Computed values

- intermetallic Co₂Rh₃Al₃ (P4/mmm, No. 123): PBEsol volume 12.6 A^3/atom
- iridium silicide IrSi (Pm3̄m, No. 221): MS2 volume 13.1 A^3/atom; vs experiment: IrSi (Pnma): volume 13.99 Å³/atom (diffraction)
- intermetallic Rh₅Ni₂ (I4/mmm, No. 139), pressure: 2 GPa: PET-OMat-S (machine-learned potential) volume 13.1 A^3/atom
- titanium palladium germanide TiPdGe (Pnma, No. 62), pressure: 10 GPa: PBEsol volume 14.4 A^3/atom; vs experiment: TiPdGe (P-62m) at ambient pressure: volume 15.52 Å³/atom (293 K, diffraction)